Simulation summary

Q: What does DFT-PBEsol give for tetragonal WTi₂Al (P4₂/mmc)?
A: The V/N is 15.6 Å³ per atom.

Task: estimate the DFT (r2SCAN) result for monoclinic Ba₂Nb₂O₇ (C2/m).
Answer: theoretical electronic band gap 4.81 eV

Task: estimate the DFT-PBEsol result for monoclinic InGaAlAs₃ (Cc).
Answer: Hill-averaged shear modulus G_H 35.63 GPa, aggregate Young's modulus Y (VRH) 90.46 GPa, ν_VRH 0.270, H_V (empirical estimate) 5.380 GPa and aggregate compressional wave velocity V_P 4.776 km s⁻¹

Task: estimate the DFT-PBEsol result for monoclinic Cu₂HgGeTeS₂Se (Cm).
Answer: density of states within about 0.4 eV of the Fermi energy 0.136 states/eV per atom, frequency of the highest optical mode at Γ in the computed cell 317.9 cm⁻¹ and mixing energy relative to Cu₂HgGeS₃Se and Cu₂HgGeTe₃Se in the Cm structure 24.42 meV per atom

Task: estimate the r2SCAN+rVV10 result for rhombohedral GaS (R3̄m).
Answer: theoretical minimum vertical band gap 2.084 eV
Experimentally, GaS (3-layer polytype, R-3m) has a band gap of 2.55 eV (film, room-temperature photoluminescence).

Task: estimate the DFT-PBEsol result for B19 TiAu (Pmma) (-3% biaxial strain in the (100) plane).
Answer: density of states within about 0.2 eV of the Fermi energy 1.032 states/eV per atom, average electron speed at the Fermi level 3.140 10⁵ m/s, spin polarization around the Fermi energy 12.65 %, maximum spin magnetic moment on a single atom 0.243 μB, E_strained − E_unstrained 28.15 meV per atom and direction-averaged in-plane stress σ_ip (positive for tension) -9.737 GPa
Experimentally, unstrained TiAu (orthorhombic Pmma) has an ordered moment of 0.15 μB (for Ti, neutron diffraction).

Q: What does MACE-MPA-0 (machine-learned potential) give for Nb4V3WAl4 (P2/m)?
A: The Hill-averaged shear modulus G_H is 71.21 GPa, the aggregate Young's modulus Y (VRH) is 182.7 GPa, the frequency of the highest optical mode at Γ in the computed cell is 450.9 cm⁻¹, the mixing energy relative to NbVAl and NbWAl in the Imma structure is 1.347 meV per atom, the ν_VRH is 0.283 and the aggregate compressional wave velocity V_P is 5.782 km s⁻¹.

Task: estimate the MACE-MPA-0 (machine-learned potential) result for rhombohedral ordered Cs₀.₅Rb₀.₅H (R3m).
Answer: V/N 29.0 Å³ per atom

Task: estimate the DFT-PBEsol result for monoclinic ordered Rb₀.₂₅K₀.₅Na₀.₂₅I (P2/m).
Answer: transverse acoustic velocity v_T in polycrystalline form 1.352 km s⁻¹ and Debye characteristic temperature from elastic data 129.2 K

Task: estimate the HSEsol result for MgCdMn4Te6 (P3m1) (remark: not the ground state).
Answer: net magnetization 1.67 μB per atom

Task: estimate the hybrid DFT (HSE06) result for hexagonal YCu₃Al₂ (P6/mmm).
Answer: theoretical electronic band gap 0.00 eV

Q: What does DFT (r2SCAN) give for orthorhombic Hf₂ZrAlC₄ (Pmmm)?
A: The V/N is 12.1 Å³ per atom.